{"formula": "Ga3AlN4", "sg": "P-43m", "xc": "r2SCAN+D3(BJ)", "volume [A^3/atom]": 11}
{"formula": "Tb2NiCd8", "sg": "P4/mmm", "xc": "DFT (PBE)", "volume [A^3/atom]": 23}
{"formula": "ZnGeO2", "sg": "P4/nmm", "xc": "DFT (PBE)", "volume [A^3/atom]": 15}
{"formula": "In4GaAs5", "sg": "Imm2", "xc": "DFT (PBEsol)", "volume [A^3/atom]": 27}
{"formula": "rock-salt zinc oxide", "sg": "Fm-3m", "measured": "ZnO (P63mc): volume = 11.90 Å³/atom (293 K, diffraction)", "xc": "DFT (PBE)", "volume [A^3/atom]": 10}
{"formula": "ordered Hf0.8Zr0.2C", "sg": "R-3m", "case": "biaxial ε∥ = -2.25%, (0001) plane", "xc": "DFT (PBEsol)", "volume [A^3/atom]": 12}
{"formula": "Mg2SnSe2Te", "sg": "P3m1", "case": "at a pressure of 1.5 GPa", "xc": "DFT (PBE)", "volume [A^3/atom]": 24}
{"formula": "CsAu3O2", "sg": "P-3m1", "case": "biaxial ε∥ = -0.75%, (10-10) plane", "xc": "DFT (PBE)", "volume [A^3/atom]": 29}